First-principles data

potassium metaarsenate [R-3]
functional: DD-RSH-CAM
calculated E$_{gap}$: 7.07 eV

Ba$_{2}$Cu$_{3}$ [R-3m]
functional: r2SCAN+SOC
formation enthalpy: 0.08 eV atom⁻¹

VCoSi [F-43m]
functional: AM05
atomic volume: 12.8 Å^3/atom
expt.: VCoSi (Pnma): volume 12.23 Å³/atom (293 K, diffraction)

Ta$_{4}$Au [I4/m]
functional: HSE06
lowest zone-centre optic mode frequency (negative when imaginary): 101.4 cm-1

Cs$_{3}$Bi$_{3}$SeS$_{5}$ [Cm]
functional: r2SCAN
average high-frequency dielectric constant: 7.122
n$_{avg}$ (long-wavelength limit, mean over directions): 2.669

Cu$_{4}$Sn [I4/m], +0.8% biaxial strain in the (001) plane
functional: r2SCAN
lattice strain perpendicular to the (001) planes: -1.362 %

rock-salt ZrN [Fm-3m], -3% biaxial strain in the (111) plane
functional: PBEsol
intrinsic resistivity at 300 K: 10.2 μΩ-cm
expt.: unstrained ZrN (cubic (A1), Fm-3m): resistivity 13.6 μΩ cm

Ti$_{3}$Mo$_{2}$Co [P4/mmm]
functional: PBEsol
atomic volume: 14.4 Å^3/atom

CuGaZn [P4/nmm]
functional: r2SCAN+SOC
formation enthalpy: -0.01 eV atom⁻¹

TiWP2 [P-3m1]
functional: HSE06
c$_{13}$: 160.8 GPa
c$_{33}$: 419.9 GPa
c$_{44}$: 234.4 GPa
Poisson's ratio (Hill): 0.218
speed of sound (longitudinal, polycrystalline): 6.833 km/s
v$_{t}$ (polycrystal): 4.101 km/s

ordered InGa$_{0.5}$Al$_{0.5}$O$_{3}$ [P-6m2]
functional: r2SCAN
average electron effective mass: 0.26 m₀

Ag2GaBTe4 [I-4]
functional: r2SCAN
c$_{33}$: 65.81 GPa
c$_{44}$: 26.47 GPa
maximum zone-centre vibrational frequency of the computational cell: 483.9 cm-1
Poisson's ratio (Hill): 0.328
speed of sound (longitudinal, polycrystalline): 3.632 km/s
v$_{t}$ (polycrystal): 1.836 km/s

1T-PtSe2 [P-3m1], +1.5% uniaxial strain along [11-20]
functional: vdW-DF2
calculated E$_{gap}$: 0.00 eV
expt.: PtSe2 (1T, P-3m1): band gap 0.62 eV (film, bilayer, scanning tunneling spectroscopy)

Ga$_{8}$N$_{5}$P$_{3}$ [P3m1]
functional: BEEF-vdW
formation enthalpy: -0.21 eV atom⁻¹

ordered Ag$_{2}$ZnIn$_{0.5}$Ga$_{0.5}$ [Cmmm]
functional: rev-vdW-DF2
calculated E$_{gap}$: 0.00 eV

YSn$_{3}$As$_{4}$ [Pm-3m]
functional: r2SCAN
energy relative to the composition-weighted average of SnAs and YAs in their Fm-3m forms: 65.10 meV atom⁻¹

YScLu$_{4}$Ta$_{2}$O$_{14}$ [C2/m]
functional: GAM
calculated E$_{gap}$: 3.36 eV

Sr2CuO3 [Immm], -1% uniaxial strain along [001]
functional: r2SCAN+rVV10
calculated E$_{gap}$: 0.00 eV
expt.: unstrained Sr2CuO3 (single-chain cuprate, Immm): band gap 1.5 eV

ZnCdSn2P3As [P1], +2% biaxial strain in the (001) plane
functional: PBEsol
lowest zone-centre optic mode frequency (negative when imaginary): 62.05 cm-1

InGaTe [P3m1], +1% uniaxial strain along [0001]
functional: PET-OMAD-S (machine-learned potential)
remark: without LO-TO splitting
maximum zone-center phonon frequency (no LO-TO splitting): 136 cm-1

Sc$_{3}$MgAg$_{2}$ [P4/mmm]
functional: HSE06
atomic volume: 21.3 Å^3/atom

ordered ScAl$_{0.5}$In$_{0.5}$ [Fm-3m]
functional: AM05
lowest zone-centre optic mode frequency (negative when imaginary): 174.7 cm-1

Hf4CN3 [P4/mmm]
functional: r2SCAN
phonon-limited basal-plane resistivity at 300 K: 16.00 μΩ-cm
ρ$_{c}$ (phonon-limited, 300 K): 18.27 μΩ-cm
electron-phonon coupling parameter: 0.724
electronic mean free path at T = 300 K: 5.525 nm

HgZn$_{2}$SeTe$_{2}$ [P3m1]
functional: r2SCAN
formation enthalpy: -0.47 eV atom⁻¹